We ran HSE06 on trigonal ordered InSe0.75S0.25 [P3m1] and found that its calculated energy gap is 1.10 eV.
We ran revPBE on trigonal YAl3Ga2N6 [P3m1] ((0001) plane strained biaxially by -3.6%, remaining dimensions unchanged) (remark: doubtful: the gap is so narrow that the bands may be crossed or inverted) and found that its calculated energy gap is 0.10 eV.
We ran PBE0@PBE on trigonal ordered Ga0.5Al0.5N [P3m1] (P3m1-ordered, unlike-pair fraction 17%) and found that its calculated energy gap is 4.38 eV.
When orthorhombic TiRu3Al6 [Amm2] ((010) plane strained biaxially by +2%, remaining dimensions unchanged) is calculated with PBEsol, the calculated energy gap is 0.00 eV.
We ran revPBE+D3(BJ) on Cs2TlBiBr6 [Fm-3m] (+0.75% biaxial strain in the (001) plane) and found that its calculated energy gap is 1.86 eV.
When cubic In [Pm-3m] is calculated with revPBE+D3, the calculated energy gap is 0.00 eV. As measured, In (I4/mmm) has a band gap of 0 eV (a metal, no gap).
When tetragonal ordered GaP0.5As0.5 [P-4m2] is calculated with GW (G₀W₀@PBE), the calculated energy gap is 1.81 eV. As measured, GaP0.5As0.5 (alloy, F-43m) has a band gap of 2.05 eV.
When InGa3Se4 [Cm] (-0.8% biaxial strain in the (100) plane) is calculated with optB88-vdW, the calculated energy gap is 0.81 eV.